AsMgNi2 in Cmcm was studied in DFT-PBEsol, where its atomic volume equals 13.7 Å^3/atom.
Bi2Sb4STe8 in Cm was studied in rVV10, where its atomic volume equals 33.8 Å^3/atom.
Within DFT-r2SCAN, SrCa2In2As4 in C2/m is found to have an atomic volume of 29.2 Å^3/atom.
In experiments on O2Ti (P42/mnm), the volume is 10.40 Å³/atom (diffraction). Within DFT-PBEsol, O2Ti-II is found to have an atomic volume of 10.2 Å^3/atom.
When AgBr2Cs (Cmcm) is measured, the volume is 33.86 Å³/atom (diffraction). Within DFT-HSE06, AgBr2Cs in P4/nmm is found to have an atomic volume of 37.1 Å^3/atom.
Al4GeRu6Si in C2/m was studied in DFT-r2SCAN, where its atomic volume equals 13.1 Å^3/atom.
Within r2SCAN+SOC, AlW2 in P-3m1 is found to have an atomic volume of 15.5 Å^3/atom.
Within MACE-MPA-0 (machine-learned potential), BiLuO6Sr2 in P21/c is found to have an atomic volume of 14.9 Å^3/atom.
Measurements on InN (P63mc) find a volume of 15.39 Å³/atom (diffraction). InN was studied in MACE-MPA-0+D3(BJ) (machine-learned potential), where its atomic volume equals 15.8 Å^3/atom.
ordered CdS0.8Se0.2 in R-3m was studied in r2SCAN+D4, where its atomic volume equals 20.5 Å^3/atom.
Within DFT-PBEsol, CuNi2Sn4 in R-3m is found to have an atomic volume of 18.4 Å^3/atom.
Within DFT-r2SCAN, ordered Sn0.5Si0.5C3 in I-4 is found to have an atomic volume of 8.9 Å^3/atom.